Calculated properties

[r2SCAN+U] OsNiAgO4 in P2/m, no. 10: volume = 14.0 Å³/atom
[DFT-PBE] CoCrO4 in I-4: volume = 21.2 Å³/atom [lab value: CoCrO4 (Cmcm): volume = 11.92 Å³/atom (diffraction)]
[DFT-r2SCAN] AgAsSe2 in R-3m, no. 166: volume = 21.4 Å³/atom [lab value: volume = 22.54 Å³/atom (diffraction)]
[DFT-r2SCAN] BiCl3 in P2_1/c, no. 14: volume = 28.0 Å³/atom [lab value: BiCl3 (Pna21): volume = 27.58 Å³/atom (diffraction)]